First-principles data

monoclinic Ca5AsP7 (Cm, No. 8) by HSE → computed band gap 1.81 eV
tetragonal TaK2FrO4 (I-42m, No. 121) by HSE → computed band gap 4.96 eV
Ag5AuCu2 (I4/mmm) by HSE12s → computed band gap 0.00 eV
tetragonal ZnPbCdMgSe4 (I-4, No. 82) by PBEsol+U → computed band gap 1.17 eV
tetragonal TaRb2FrO4 (I-42m, No. 121) by DD-PBE0 → computed band gap 6.59 eV
AuCu (P213) by HSE → computed band gap 0.00 eV
tetragonal BeLiAs (P4/nmm, No. 129), +3% biaxial strain in the (100) plane, other dimensions held by GW (G0W0@PBE) → computed band gap 1.51 eV
orthorhombic copper(II) metasilicate (Pmma, No. 51) by LDA (remark: not the ground state; doubtful: the gap is so narrow that the bands may be crossed or inverted) → computed band gap 0.02 eV [experimental value: CuSiO3 (dehydrated dioptase, R-3): band gap = 3.52 eV (powder, 300 K, UV-VIS reflectance)]
orthorhombic Pb2GeSeTe2 (Imm2, No. 44), on the lattice of Pb2SnSeTe2 by HSE → computed band gap 1.09 eV
MgYPdCu (F-43m) by GGA-PBEsol → computed band gap 0.00 eV
monoclinic ZrHf3O8 (C2/m, No. 12) by DD-RSH-CAM+SOC → computed band gap 6.78 eV
tetragonal Cu2VMoGe4 (P4mm, No. 99) by HSE → computed band gap 0.00 eV